Computed values

Task: estimate the PET-OMat-S (machine-learned potential) result for Ti₂TaNbB₈ [No. 47] (+1.5% biaxial strain in the (100) plane).
Answer: volume 9 Å^3/atom

Q: What does DFT-PBE give for MgCu2-type ScAl₂ (at 9 GPa)?
A: The volume is 17 Å^3/atom.

Task: estimate the DFT-PBEsol result for Co2NiSi6 [P-3m1] (at 12 GPa).
Answer: volume 12 Å^3/atom

Task: estimate the PET-MAD-S 1.6 (machine-learned potential) result for B1 scandium nitride.
Answer: volume 11 Å^3/atom
In experiments on it, the volume is 11.39 Å³/atom (diffraction).

Task: estimate the PET-OMat-S (machine-learned potential) result for Sr2HfSnO6 [I4/m].
Answer: volume 14 Å^3/atom

Task: estimate the PBE+U result for AgCrGeO4 [P6222].
Answer: volume 15 Å^3/atom

Q: What does DFT-PBE give for RbCuMnN2 [P-4m2]?
A: The volume is 17 Å^3/atom.

Q: What does DFT-PBE give for ZrP₂ (zirconium diphosphide) [No. 62] (+1% uniaxial strain along [010])?
A: The volume is 17 Å^3/atom.
In experiments on unstrained ZrP2 (Pnma), the volume is 16.69 Å³/atom (diffraction).

Q: What does SevenNet-l3i5 (machine-learned potential) give for Y₂LuScO₆ [No. 156] (P3m1 order with 10% unlike pairs)?
A: The volume is 13 Å^3/atom.

Task: estimate the DFT-PBEsol result for cinnabar-type mercury selenide [No. 154].
Answer: volume 25 Å^3/atom
Experiment gives HgSe (F-43m) a volume of 27.98 Å³/atom (diffraction).

Q: What does DFT-PBEsol give for Ta₄MoC₅ [No. 12]?
A: The volume is 11 Å^3/atom.

Q: What does PET-OMAD-S (machine-learned potential) give for ordered PtGe₀.₅Si₀.₅ [No. 26]?
A: The volume is 16 Å^3/atom.